Simulation summary

Ti3Sn [Pm-3m], (111) facet, slab thickness = 9.6 Å by revPBE → density of states within about 0.2 eV of the Fermi level 1.450 states/eV per atom
TaInS2 [P-6m2] by PBE → density of states within about 0.2 eV of the Fermi level 0.374 states/eV per atom, mean Fermi velocity 4.885 10⁵ m/s
Pt2Al3 [P-3m1] by vdW-DF-cx → density of states within about 0.2 eV of the Fermi level 0.172 states/eV per atom
CrMnTe2 [P-3m1], (10-10) facet, slab thickness = 7.1 Å by PBE → density of states within about 0.2 eV of the Fermi level 0.593 states/eV per atom, spin polarisation near the Fermi level 1.79 %, largest spin moment on one atom 4.031 μB
B20 NiSi, (001) facet, slab thickness = 8.9 Å by PBEsol → density of states within about 0.2 eV of the Fermi level 0.313 states/eV per atom
SnSi3 [Pmma] by LDA → density of states within about 0.2 eV of the Fermi level 0.106 states/eV per atom
Heusler TiFe2Sn [Fm-3m], (110) surface, 6.3 Å film by LDA → density of states within about 0.2 eV of the Fermi level 1.180 states/eV per atom, spin polarisation near the Fermi level -46.36 %, largest spin moment on one atom 1.144 μB
O1-CoO2 [P-3m1], sheet, 1 layer by r²SCAN+D3(BJ) → density of states within about 0.2 eV of the Fermi level 0.656 states/eV per atom, spin polarisation near the Fermi level -99.97 %, largest spin moment on one atom 0.732 μB
HfMoN2 [P-6m2], (11-20) facet, slab thickness = 5.4 Å by PW91 → density of states within about 0.2 eV of the Fermi level 0.242 states/eV per atom
NiMg [Pm-3m], (110) surface, 8.5 Å film by PBE → density of states within about 0.2 eV of the Fermi level 0.497 states/eV per atom
HfWCN [P3m1], (11-20) facet, slab thickness = 5.9 Å by PBEsol → density of states within about 0.2 eV of the Fermi level 0.541 states/eV per atom
CsCl-type YAu, (110) facet, slab thickness = 10.2 Å by revPBE → density of states within about 0.2 eV of the Fermi level 0.785 states/eV per atom
MnSn2 [I4/mcm], (101) facet, slab thickness = 8.2 Å by PBEsol → density of states within about 0.2 eV of the Fermi level 0.623 states/eV per atom, spin polarisation near the Fermi level -22.71 %, largest spin moment on one atom 2.657 μB
W2Mo [I4/mmm], (001) facet, slab thickness = 14.2 Å by WC → density of states within about 0.2 eV of the Fermi level 0.824 states/eV per atom
Ag [Fm-3m], (001) facet, slab thickness = 6.2 Å by PBE → density of states within about 0.2 eV of the Fermi level 0.363 states/eV per atom
dhcp Co by LDA → density of states within about 0.2 eV of the Fermi level 0.941 states/eV per atom, spin polarisation near the Fermi level -61.67 %, largest spin moment on one atom 1.611 μB; vs expt.: Co (phase not stated): ordered moment = 1.71 μB (for Co, spin moment, 3d plus 4s, neutron diffraction)
RuRh [P-6m2] by RPBE → density of states within about 0.2 eV of the Fermi level 1.086 states/eV per atom, mean Fermi velocity 4.663 10⁵ m/s
SnGeSe4 [P2/m] by PBE+D3 (remark: doubtful) → density of states within about 0.2 eV of the Fermi level 0.136 states/eV per atom
Nb2CN [P3m1], (11-20) surface, 8.1 Å film by PW91 → density of states within about 0.2 eV of the Fermi level 0.541 states/eV per atom
rock salt ZrN [Fm-3m] by PBEsol → density of states within about 0.2 eV of the Fermi level 0.322 states/eV per atom, mean Fermi velocity 10.45 10⁵ m/s
HfTiTaN3 [P3m1], (11-20) facet, slab thickness = 7.7 Å by LDA → density of states within about 0.2 eV of the Fermi level 0.513 states/eV per atom
CuTiSn [P63mc] by PBE (remark: doubtful) → density of states within about 0.2 eV of the Fermi level 0.555 states/eV per atom
TaN [P63/mmc], (10-10) surface, 7.6 Å film by r2SCAN → density of states within about 0.2 eV of the Fermi level 0.462 states/eV per atom
FeB-type YNi, (010) facet, slab thickness = 6.1 Å by r2SCAN → density of states within about 0.2 eV of the Fermi level 0.612 states/eV per atom
Zr2Ti2CrN5 [Immm], (010) facet, slab thickness = 4.4 Å by r2SCAN → density of states within about 0.2 eV of the Fermi level 0.514 states/eV per atom, spin polarisation near the Fermi level 5.77 %, largest spin moment on one atom 3.029 μB
Ta2AsP [P-6m2] by r²SCAN+SOC → density of states within about 0.2 eV of the Fermi level 0.128 states/eV per atom
Zr3Ga2 [P4/mbm] by r2SCAN → density of states within about 0.2 eV of the Fermi level 1.009 states/eV per atom
FeB-type LaSi [Pnma] by PBEsol → density of states within about 0.2 eV of the Fermi level 0.869 states/eV per atom
β-FeB [Pnma] by LDA → density of states within about 0.2 eV of the Fermi level 0.827 states/eV per atom, spin polarisation near the Fermi level -66.80 %, largest spin moment on one atom 1.304 μB; vs expt.: ordered moment = 1.1 μB (for Fe, 4 K, magnetisation)
Mn [P4132], (001) facet, slab thickness = 4.4 Å by PBE (remark: doubtful) → density of states within about 0.2 eV of the Fermi level 1.509 states/eV per atom
Ni3Sn2Bi2 [C2/m], (001) facet, slab thickness = 5.2 Å by LDA → density of states within about 0.2 eV of the Fermi level 0.652 states/eV per atom
orthorhombic PtSi [Pnma], (010) facet, slab thickness = 9.0 Å by r²SCAN+rVV10 (remark: doubtful) → density of states within about 0.2 eV of the Fermi level 0.333 states/eV per atom